compound	symmetry	case	method	remark	calculated minimum direct band gap [eV]	experiment
K2TlTaSe4	I-42m	-2.4% biaxial strain in the (001) plane	ωB97X	-	7.341	-
Cs₃MoNaO₈W	P3m1	ε_biax = +0.5% in the (0001) plane	RS-DDH	-	7.971	-
AgCdLaSb₂	P3m1	1 GPa	MN15-L	doubtful: the gap is so narrow that the bands may be crossed or inverted	0.684	-
GaAl2N3	Cc	-	WC	-	3.369	GaAl2N3 (alloy, P63mc): band gap 4.87 eV (film, optical transmittance and reflectance)
GeHf₃O₈	Pmmm	-	DSH	-	4.443	-
GaO₄V	I4₁/amd	at the lattice parameters of ScVO₄	DD-RSH-CAM	-	5.071	-
CaI₂	P6̄2m	-	AM05	-	2.918	-
RbAgF2	R-3m	-	rSCAN	-	3.788	-
Zn3CdBi2P2N8	P1	-	HSE06	-	2.567	-
Hg₃Se₅TeZn₃	P3m1	-	r2SCAN0	-	0.589	-
GaN₂Sc	R3̄m	-	WC	-	2.728	-
CdLi₂Rb₂Se₄Zn	C222	at the lattice parameters of Rb₂Li₂MgZnSe₄	HSE06	-	2.752	-